DFT results

| crystal | symmetry | case | method | average volume per atom [Å³/atom] | measured |
|---|---|---|---|---|---|
| ZnS | #194 | - | PBEsol | 16.0 | ZnS (10-layer polytype, P63mc): volume = 19.76 Å³/atom (diffraction) |
| ordered W$_{0.5}$Mo$_{0.5}$Te$_2$ | #187 | - | LDA | 23.8 | - |
| Pt2Cu3Al5 | P4/mmm | +0.75% biaxial strain in the (001) plane | PBE | 14.1 | - |
| ordered Ba$_{0.5}$Ca$_{0.5}$HfO$_3$ | #6 | - | PBEsol | 14.1 | - |